According to PBE, MnOs4C2P (I4/mcm) has a net magnetic moment of 0.27 μB per atom.

According to PBEsol, Co1 Mn1 Pt6 (P4mm) (+1.5% uniaxial strain along [100], other dimensions held) has a net magnetic moment of 0.00 μB per atom.

At the revTPSS level, C1 Cr1 N1 Nb1 (R3m) shows a net magnetic moment of 0.49 μB per atom.

According to PBE+U, Sr2EuCu8Pb3 (Pnnm) has a net magnetic moment of 0.51 μB per atom.

According to r2SCAN, Fe1 Na1 O2 (C2/m) (+2% uniaxial strain along [001]) has a net magnetic moment of 0.00 μB per atom. Experiment gives unstrained Fe1 Na1 O2 (R-3m) a saturation moment per atom of 1.25 μB (in a saturating field, pulsed-field magnetization to 25 T).

At the optB88-vdW level, Ba2 O6 Ru1 Zr1 (Fm-3m) shows a net magnetic moment of 0.20 μB per atom.

According to PBE, Cr1 Cu1 S2 (R-3m) has a net magnetic moment of 0.00 μB per atom.

At the revPBE level, B4 Co2 Fe1 Ni1 (Pm) shows a net magnetic moment of 0.05 μB per atom.

According to r2SCAN, MnPtGa (F-43m) (remark: not the ground state) has a net magnetic moment of 1.36 μB per atom. When it is measured, the saturation moment per atom is 1.06 μB (C1_b half-Heusler).

According to PBE, VFe2BP (Cmcm) has a net magnetic moment of 0.48 μB per atom.

At the PBEsol level, TbN (Fm-3m) shows a net magnetic moment of 3.14 μB per atom. In experiments on it, the saturation moment per atom is 3.15 μB (0 K).

At the PBE level, Co1 Fe1 Ni1 Pt1 (Pmm2) (+1.6% uniaxial strain along [010]) shows a net magnetic moment of 1.37 μB per atom. When unstrained Fe0.25Co0.25Ni0.25Pt0.25 (alloy, Fm-3m) is measured, the saturation moment per atom is 1.456 μB (50 K, isothermal magnetization curve).